Simulation summary

We ran DFT-PBEsol on ordered Hf₀.₂₅Ti₀.₇₅O₂ [C222, no. 21] (+2.25% uniaxial strain along [100]) (remark: doubtful) and found that its directional harmonic mean hole mass ⟨1/mh*⟩⁻¹ is 2.220 m_e.

When AlTaO₄ [Cmc2₁, no. 36] is calculated with DFT-PBEsol, the formation enthalpy is -2.77 eV/atom.

When Fe13Mn3 [P4/mmm] (-0.75% biaxial strain in the (001) plane) is calculated with DFT-PBEsol, the volume is 10.7 Å3/atom.

We ran DFT-PBE on YNbO4 [I-4m2] (remark: doubtful) and found that its average electron effective mass is 0.47 m_e.

We ran SevenNet-0+D3(BJ) (machine-learned potential) on Cd₂MnZnTe₄ [Cm, no. 8] and found that its formation enthalpy is -0.29 eV/atom.

We ran Stillinger-Weber (force field) on CdHgSeTe [R3m, no. 160] and found that its relative total energy (I4̄m2 phase taken as zero) is 18.65 meV per atom.

When NbSiC₂ [P3m1, no. 156] (-1% uniaxial strain along [11-20]) is calculated with PET-OMAD-S (machine-learned potential), the volume is 12.1 Å3/atom.

We ran DFT-r2SCAN on BiSeBr [Pnma, no. 62] (on the lattice of BiSeI) and found that its directional harmonic mean hole mass ⟨1/mh*⟩⁻¹ is 1.010 m_e.

When NaBr [Pm3̄m, no. 221] is calculated with DFT-PBEsol, the theoretical E_gap is 2.80 eV. In experiments on NaBr (Fm-3m), the band gap is 7.7 eV (single crystal).

When PbCaRu2O6 [I-42m] (-3% uniaxial strain along [100], other dimensions held) is calculated with DFT-PBE, the average distance from each atom to its closest neighbor is 2.082 Å, the distance from oxygen to the closest atom in its first coordination shell is 1.981 Å and the distance from oxygen to the furthest atom in its first coordination sphere is 2.009 Å.

We ran DFT-HSE06 on a two-dimensional (2D) nanosheet of ordered GeS₀.₅Se₀.₅ (+4% uniaxial strain along a shortest lattice vector, other dimensions held) and found that its theoretical E_gap is 1.65 eV.

We ran DFT-PBEsol on MnGa₆ [Cmcm, no. 63] and found that its volume is 15.5 Å3/atom.

When K₂OsCl₅Br [I4mm, no. 107] is calculated with DFT-PBE, the volume is 28.4 Å3/atom.

We ran DFT-PBEsol on rutile SnO₂ [P4₂/mnm, no. 136] (+2% uniaxial strain along [100], other dimensions held) and found that its average electron effective mass is 0.17 m_e. In the lab, unstrained SnO2 (P42/mnm) shows an electron mass of 0.3 m_e (density-of-states).

We ran DFT-PBEsol on NiCu₃Al₄ [Pmmm, no. 47] and found that its theoretical E_gap is 0.00 eV.

When Ir₂PtCoSi₄ [Pm, no. 6] is calculated with SevenNet-l3i5 (machine-learned potential) (remark: without LO-TO splitting), the highest Γ-point phonon frequency is 414 cm-1.

We ran DFT-r2SCAN on YGaN₂ [P4/mmm, no. 123] and found that its formation enthalpy is -0.79 eV/atom.

When TlGaSe₂ [I4/mcm, no. 140] is calculated with DFT-r2SCAN, the volume is 26.7 Å3/atom. When TlGaSe2 (I4/mcm) is measured, the volume is 26.01 Å³/atom (diffraction).

When S [P3₁21, no. 152] is calculated with DFT (LDA), the volume is 21.3 Å3/atom. Experiment gives S (Fddd) a volume of 25.78 Å³/atom (diffraction).

When perovskite LaInO₃ is calculated with PET-OMat-S (machine-learned potential), the volume is 14.5 Å3/atom. Experimentally, LaInO3 (Pnma) has a volume of 13.97 Å³/atom (295 K, diffraction).

When LuScZr₂O₇ [Imma, no. 74] is calculated with DFT-PBEsol, the average electron effective mass is 0.60 m_e.

When SnPbSiO6 [P2] is calculated with DFT (LDA), the formation enthalpy is -1.69 eV/atom.

When TiNbW2S4Se4 [P-6m2] is calculated with PBE+D3(BJ), the formation enthalpy is -0.89 eV/atom.

When HfNb₃S₈ [I4̄2m, no. 121] (on the lattice of HfZr3S8) is calculated with DFT-r2SCAN (remark: doubtful), the average DOS within approximately ±0.4 eV of the Fermi level is 0.782 states/eV per atom.

We ran HSE03 on a two-dimensional (2D) nanosheet of MoTe₂ and found that its theoretical E_gap is 1.52 eV.

When MgZnAl₄O₈ [F4̄3m, no. 216] is calculated with DFT-PBEsol, the crystal density is 4.065 g/cm³, the average distance from each atom to its closest neighbor is 1.923 Å, the cell parameter a is 8.103 Å and the average distance from the Al site to its 6 nearest neighbors is 1.921 Å.

We ran HSE06@PBE on MgSn₅O₆ [P4mm, no. 99] (-1.2% biaxial strain in the (001) plane) and found that its theoretical E_gap is 0.74 eV.

When La₂Co₃ [Cmce, no. 64] is calculated with DFT-PBEsol, the average DOS within approximately ±0.2 eV of the Fermi level is 0.957 states/eV per atom and the spin polarization near the Fermi level is -30.03 %.

When GaAl₂BN₄ [Aem2, no. 39] is calculated with PBE0@PBE, the theoretical E_gap is 4.87 eV.

We ran PBE+D3(BJ) on Li₃SI [R3, no. 146] and found that its bulk modulus B is 31 GPa.

We ran SevenNet-l3i5 (machine-learned potential) on a two-dimensional (2D) nanosheet of ordered W₀.₅Mo₀.₅Se₂ (+0.75% uniaxial strain along a shortest lattice vector) and found that its energy relative to the unstrained structure is 0.378 meV per atom and its uniaxial stress as force per unit width (positive for tension) is 0.501 N/m.

We ran DFT-PBE on hexagonal perovskite CsMgCl₃ (-1.2% biaxial strain in the (0001) plane) and found that its cell parameter a is 7.358 Å, its c is 6.271 Å, its crystal density is 2.977 g/cm³, its average distance from each atom to its closest neighbor is 2.750 Å, its distance from cesium to the closest atom in its first coordination shell is 3.682 Å and its distance from cesium to the furthest atom in its first coordination sphere is 3.876 Å. Experimentally, unstrained CsMgCl3 (P63/mmc) has a = 7.26, c = 6.18 Å (single crystal, single-crystal X-ray diffraction). Experimentally, unstrained CsMgCl3 (hexagonal, CsNiCl3 type, P63/mmc) has a density of 3.09 g/cm³ (single crystal, X-ray density).